C10H10N2 (Fdd2): calculated and measured properties

Volume. Measurements give 9.37 Å³/atom (120 K, diffraction) and 9.29 Å³/atom (100 K, diffraction). Calculations give 8.87 Å³/atom with r2SCAN+rVV10.